DFT results

r2SCAN meta-GGA gives Ag₂LiAsSe₄ in I4̄ a calculated E_gap of 0.72 eV. PET-OMat-S (machine-learned potential) gives CoNiSn₂ in P3̄m1 a volume per atom of 17.3 Å^3/atom. DFT (PBEsol) predicts that Rb2NaRhI4Br2 in C2/m (at 4 GPa) has a volume per atom of 29.4 Å^3/atom. DFT (PBEsol) gives PtSi in P4/nmm a ρ of 12.94 g/cm³, a mean NN distance of 2.423 Å, an a of 3.403 Å, a cell parameter along the c axis of 4.946 Å and a mean Pt-site bond distance (CN = 6) of 2.511 Å. When PtSi (MnP type, Pnma) is measured, the density is 12.4 g/cm³. SOGGA predicts that CoCuAu8 in Cmmm (remark: not the ground state) has a net magnetization of 0.16 μB/atom. DFT (PBEsol) predicts that AlB2-type niobium diboride has a bulk modulus of 303 GPa. DFT (PBEsol) predicts that V6Mo3W in Amm2 has an E_form of -0.10 eV/atom. r2SCAN+SOC predicts that ordered GaP₀.₂₅Sb₀.₇₅ in Cm has a DOS within ~0.2 eV of EF of 0.018 states/eV per atom. r2SCAN meta-GGA gives NaHgBiS₄ in I4̄ (remark: without LO-TO splitting) a top zone-centre optical mode of 321 cm⁻¹. PET-OMat-S (machine-learned potential) predicts that ZnCd₂STe₂ in C222 has an E_form of -0.40 eV/atom. r2SCAN meta-GGA predicts that KCuCl₂ in I4̄2d (+1.5% biaxial strain in the (001) plane) has a calculated E_gap of 1.74 eV. DFT (PBEsol) predicts that TaV2Mn in Immm (remark: without LO-TO splitting) has a top zone-centre optical mode of 295 cm⁻¹. DFT-LDA predicts that Al₂Ga₂P₂AsSb in Pmm2 has a volume per atom of 22.3 Å^3/atom. DFT (PBEsol) gives Ag₂Pd₃Zn in P4/mmm a DOS within ~0.2 eV of EF of 0.315 states/eV per atom, a Hill-averaged shear modulus GH of 47.50 GPa, a VRH Young's modulus of 129.5 GPa, a stiffness matrix element C11 of 209.5 GPa, a stiffness matrix element C12 of 111.7 GPa and a stiffness matrix element C13 of 150.4 GPa. r2SCAN meta-GGA predicts that BaSrCu2Ga2 in P-3m1 (on the lattice of BaSrPd2Ga2) has a room-temperature resistivity of 39.6 μΩ·cm. r2SCAN meta-GGA predicts that Co₂Al₂GaSi in Imma has a DOS within ~0.4 eV of EF of 0.416 states/eV per atom, a spin polarization ratio near the Fermi energy of 17.84 % and a max. atomic spin moment ms of 0.159 Bohr magnetons. PET-MAD-S 1.6 (machine-learned potential) predicts that PbGe₃ in R3m has a lowest Γ-point phonon frequency excluding acoustic modes (imaginary reported as negative) of 27.57 cm⁻¹. DFT-LDA gives iron(II) sulfide in P4/nmm (-1% uniaxial strain along [100]) a DOS within ~0.2 eV of EF of 0.530 states/eV per atom, an avg. Fermi velocity vF of 3.109 10⁵ m/s, a strain energy Es of 0.430 meV per atom and a tension-positive uniaxial stress of -0.873 GPa. MGGAC gives NiPt3 in R-3m (remark: doubtful) a net magnetization of 0.42 μB/atom. r2SCAN meta-GGA gives HfAg5 in P4/mmm a volume per atom of 18.0 Å^3/atom. SOGGA11 gives AgIn₂AsS₂ in I4̄m2 a volume per atom of 28.1 Å^3/atom. BEEF-vdW gives PbCd₂ZnSe₄ in Pm (remark: without LO-TO splitting) a top zone-centre optical mode of 190 cm⁻¹. DFT (PBEsol) predicts that C49 titanium disilicide in Cmcm (-1% biaxial strain in the (100) plane) has a volume per atom of 13.7 Å^3/atom. When unstrained TiSi2 (Fddd) is measured, the volume is 14.14 Å³/atom (diffraction). HSE06 hybrid DFT gives Sr₂YScNi₄Zn₂ in C222 a lowest Γ-point phonon frequency excluding acoustic modes (imaginary reported as negative) of 61.20 cm⁻¹. HSE06 hybrid DFT gives CrTiSi₂C₄ in P3m1 a volume per atom of 11.2 Å^3/atom. r2SCAN meta-GGA predicts that RhCuAg₄ in Pmmm (remark: without LO-TO splitting) has a top zone-centre optical mode of 193 cm⁻¹. r2SCAN meta-GGA predicts that Cd₂Zn₄SeS₅ in P1 (remark: without LO-TO splitting) has a top zone-centre optical mode of 323 cm⁻¹. DFT-LDA gives GaAl₃As₂Sb₂ in Cm a harmonic mean of the directional hole effective masses of 0.165 m0. SOGGA11 predicts that CaRuSi2 in P4/mmm has a stiffness matrix element C13 of 74.70 GPa, a stiffness matrix element C33 of 157.8 GPa, a stiffness matrix element C44 of 41.49 GPa, a Poisson's ratio from the Hill-averaged bulk and shear moduli of 0.315, an aggregate compressional wave velocity VP of 5.486 km/s and a polycrystalline transverse sound velocity of 2.851 km/s. DFT (PBEsol) gives Y₂O in P6₃mc an E_form of -1.91 eV/atom. r2SCAN meta-GGA gives ordered Cs₀.₂₅K₀.₇₅Cl in Cmmm a mean electronic dielectric constant ε∞ of 2.278 and a n_avg (long-wavelength limit, mean over directions) of 1.509. PET-OMat-S (machine-learned potential) predicts that La₂NiZnSi₂ in Pmm2 has an E_form of -0.69 eV/atom.